Computed values

At the GGA-PBEsol level, ZnSnS3 (R-3) shows a formation energy per atom of -0.5 eV per atom. At the DFT-LDA level, YScZnNi (F-43m) shows a V/N of 18 Å3/atom. According to HSE, Cd1 P1 Sb1 Sr2 (Cmc2<sub>1</sub>) (constrained to the Sr<sub>2</sub>CdAsSb lattice) has a lowest optical phonon frequency at Γ (imaginary shown as negative) of 51.78 cm^-1. According to r²SCAN, BaRhZn2 (R-3m) has a V/N of 23 Å3/atom. According to PET-MAD-S 1.6 (machine-learned potential), D022 TaPd<sub>3</sub> (I4/mmm) (+2.4% uniaxial deformation along [100]) has a lowest optical phonon frequency at Γ (imaginary shown as negative) of 112.8 cm^-1. At the r²SCAN level, Fe2Co (I4/mmm) shows a net spin moment of 2.5 μ_B/atom. At the HSEsol level, cubic AlSb (-1% isotropic strain within the (111) plane) shows a computed smallest valence-to-conduction band gap at the same k-point of 2.194 eV. Measurements on unstrained AlSb (zincblende, F-43m) find a smallest direct gap of 2.22 eV. At the HSE12 level, NiAs-type MgSe (P6<sub>3</sub>/mmc) (+2% isotropic strain within the (0001) plane) shows a computed bandgap energy of 3.4 eV. In the lab, unstrained MgSe (zinc blende, F-43m) shows a band gap of 4.05 eV (300 K). According to r²SCAN, Cd1 Cu2 Ge1 Se4 (I-4) (constrained to the Cu<sub>2</sub>ZnGeSe<sub>4</sub> lattice) (remark: without LO-TO splitting) has a highest phonon wavenumber at q = 0 (without LO–TO splitting) of 269 cm^-1. When unstrained Cd1 Cu2 Ge1 Se4 (Pmn21) is measured, the highest zone-centre phonon is 277 cm⁻¹ (powder, 295 K, micro-Raman). According to SCAN, As2 Ca2 Ge1 Pd4 Si1 (Amm2) (remark: doubtful: it includes the strain energy of another functional's geometry) has a mixing energy relative to CaPd<sub>2</sub>SiAs and CaPd<sub>2</sub>GeAs in the I4mm structure of -1.647 meV/atom. At the GGA-PBEsol level, Ta2PdRu5Si4 (I4/mmm) shows a density of states N(E) averaged over approximately E<sub>F</sub> ± 0.4 eV of 0.455 states/eV per atom, a Voigt–Reuss–Hill shear modulus of 93.42 GPa, a modulus of elasticity (Hill average) of 250.0 GPa, a highest phonon frequency at q = 0 for the cell used in the calculation of 398.6 cm^-1, a ν<sub>H</sub> of 0.338 and a polycrystalline longitudinal sound velocity of 5.869 km s⁻¹. At the DFT-LDA level, Ir2 Ni1 (P-3m1) (+2% uniaxial deformation along [11-20]) shows a lowest optical phonon frequency at Γ (imaginary shown as negative) of 97.43 cm^-1.